Simulation summary

DFT (r2SCAN) predicts that a neutral lithium interstitial (Li_i) in cubic CdO2 (#205) (24-atom cell) has a maximum atomic displacement in the host lattice of 0.423 Å.
DFT (r2SCAN) predicts that P substituting for Te in Ag3GaTe4 (I-42m) (1 in 16) has a DOS within ~0.4 eV of EF of 0.579 states/eV per atom.
DFT (PBEsol) predicts that rhombohedral intermetallic Fe3Ga2 (#166) has an average volume per atom of 13.0 Å³/atom.
r2SCAN+rVV10 gives rock-salt NiO (remark: not the ground state) a max. atomic spin moment ms of 1.698 Bohr magnetons. In experiments on NiO (Fm-3m), the ordered moment is 1.94 μB (for Ni, at 2 K, by neutron diffraction, on a powder).
hybrid DFT (HSE06) predicts that orthorhombic Cu2Ga6As3PTe4 (#42) has a calculated band-gap energy of 0.98 eV.
DFT (LDA) gives the (010) surface of V3C (Pnma) (9.8 Å film) a work function φ of 4.23 eV.
DFT (r2SCAN) predicts that 2H-TaSe2 (P63/mmc) (remark: doubtful: a reported test of magnetic order or of stability may not show what is said of it) has a DOS within ~0.4 eV of EF of 0.625 states/eV per atom.
MACE-MPA-0 (machine-learned potential) predicts that quaternary Heusler TiFeCoSn has a ΔEf of -0.32 eV/atom.